Calculated properties

Formula	Space group	Case	Method	Remark	Result	experiment
Si7Ge4Sn3	Cm, No. 8	neutral Si monovacancy (VSi) (site 3 of 7), 42-atom cell, μi = μi(pure element)	DFT-PBEsol	doubtful	ΔEf 1.29 eV	-
Mg3Pd2Ag3(10-10) surface	P-62m, No. 189	film 18.8 angstroms in thickness	DFT (LDA)	doubtful: it includes the strain energy of another functional's geometry	surface energy γ 1.46 J/m2	-
Mo7Ag	P4/mmm, No. 123	neutral Mo monovacancy (VMo) (site 2 of 3), 32 atoms/cell	r2SCAN+rVV10	-	density of states within about 0.4 eV of the Fermi energy 0.820 states/eV per atom	-
BaCuP2O7	P-1, No. 2	-	DFT-PBEsol	-	maximum atom-resolved spin moment 0.654 μ_B	-
MgWO4	C2/c, No. 15	2D sheet, 2-layer stack	HSEsol	-	theoretical smallest valence-to-conduction band gap at the same k-point 5.561 eV	bulk MgWO4 (wolframite, monoclinic, P2/c): band gap = 4.06 eV
Ni3Ge(001) surface	Pmmn, No. 59	film 8.6 angstroms in thickness	DFT-HSE06	doubtful: it includes the strain energy of another functional's geometry	surface energy γ 1.64 J/m2	-
ZrTiCoPd(110) surface	P4mm, No. 99	film 4.2 angstroms in thickness	HISS	-	density of states within about 0.2 eV of the Fermi energy 0.836 states/eV per atom	-
Y2PtAg(110) surface	P4/mmm, No. 123	film 9.9 angstroms in thickness	WC	doubtful	density of states within about 0.2 eV of the Fermi energy 0.757 states/eV per atom	-
Ba4GaO	Pmn21	-	DFT-PBEsol	without LO-TO splitting	highest-frequency Γ mode without LO–TO splitting 308 cm⁻¹	-
ZrTeS4	Pmn21	Br substituting for S (site 1 of 4), 1 in 16	rev-vdW-DF2	-	energy of substitution 0.33 eV	-
Mn2Fe2Pd3Ni	F222, No. 22	-	DFT-PBEsol	-	density of states within about 0.4 eV of the Fermi energy 1.023 states/eV per atom; degree of spin polarisation around EF -40.15 %; maximum atom-resolved spin moment 3.549 μ_B	-
Sn2GeSiO8	Imm2, No. 44	neutral F interstitial (F_i), 36-atom cell, μi = μi(pure element)	SevenNet-0 (machine-learned potential)	-	ΔEf 0.70 eV	-
Ti2Nb3CN4	P-6m2, No. 187	neutral native C interstitial (C_i), 40-atom cell, μi = μi(pure element)	DFT-HSE06	doubtful: it includes the strain energy of another functional's geometry	ΔEf -0.73 eV	-
O3-NaTiS2	R-3m	(11-20) surface, 13.9 Å film	DFT-PBEsol	-	density of states within about 0.2 eV of the Fermi energy 0.504 states/eV per atom	-
SnSi5N8	Pm, No. 6	neutral Si monovacancy (VSi) (site 2 of 5), 28-atom cell, μi = μi(pure element)	MACE-MPA-0 (machine-learned potential)	-	ΔEf 7.33 eV	-
CsRb3Se12	P1, No. 1	-	evGW@r2SCAN	-	theoretical bandgap 2.89 eV	-
TiMnIrGe(110) surface	F-43m, No. 216	film 4.2 angstroms in thickness	DFT-PBEsol	doubtful	average nearest-neighbor distance 2.464 angstrom; distance between the top and bottom atomic planes of the slab 2.491 angstrom; minimum distance between any two atoms 2.418 angstrom	-
InBi	P4/nmm	Mn substituting for In, 1 in 16	r2SCAN+rVV10	doubtful	density of states within about 0.4 eV of the Fermi energy 0.378 states/eV per atom	-
VNbO4	Pmma, No. 51	-	PET-OMat-S (machine-learned potential)	without LO-TO splitting	highest-frequency Γ mode without LO–TO splitting 891 cm⁻¹	-
Y8PtSe3S4	R-3m	neutral Y vacancy (next to 3 S and 3 Se), 64-atom cell	DFT-PBEsol	-	density of states within about 0.4 eV of the Fermi energy 0.426 states/eV per atom	-
TiSi	-	(010)-cut slab, around 8 angstroms thick, outermost titanium swapped out for niobium	DFT-PBEsol	-	average nearest-neighbor distance 2.625 angstrom; geometric thickness (center to center of the outermost atoms) 6.333 angstrom; substituent–host nearest-neighbor distance in the film 2.627 angstrom	-
β-HCoO2(11-20) surface	-	film 11.4 angstroms in thickness	HISS	-	VBM depth below vacuum 7.16 eV	-
V3Au2(110) surface	I4/mmm, No. 139	film 4.3 angstroms in thickness	DFT-r2SCAN	-	workfunction 4.53 eV	-
Co2Cu5Al5	P3m1, No. 156	-	DFT-r2SCAN	-	E_form -0.09 eV atom⁻¹	-
TiNbRh6In4	I4/mmm, No. 139	-	DFT-HSE06	-	K0 177 GPa	-
HfZr	P-6m2, No. 187	neutral Hf monovacancy (VHf), Hf-rich chemical potentials, 36 atoms per supercell, biaxial ε∥ = +3% in (0001)	TPSS	doubtful: it includes the strain energy of another functional's geometry	ΔEf 2.47 eV	-
Zr2TiN	P63/mmc	(11-20) surface, 4.8 Å film	DFT-HSE06	-	theoretical bandgap 0.00 eV	-
Y2O2BrI	P4mm, No. 99	2D sheet, 1L nanosheet	MS0	-	theoretical bandgap 4.08 eV	-
Ta2TiNi3Al18	C2, No. 5	-	DFT-HSE06	-	density of states within about 0.4 eV of the Fermi energy 0.262 states/eV per atom; mixing energy relative to TiNiAl6 and TaNiAl6 in the C2 structure 0.827 meV/atom	-
TaW2MoN4(11-20) surface	P-6m2, No. 187	film 5.7 angstroms in thickness	HSEsol+SOC	-	theoretical bandgap 0.00 eV	-
Ca4SnGeTe6	C2/m, No. 12	-	vdW-DF2	doubtful	hole conductivity effective mass (directional harmonic mean) 0.369 mₑ	-
Zr2C	P-3m1	Ti substituting for Zr, 12.5% Ti	DFT-r2SCAN	-	density of states within about 0.4 eV of the Fermi energy 0.750 states/eV per atom	-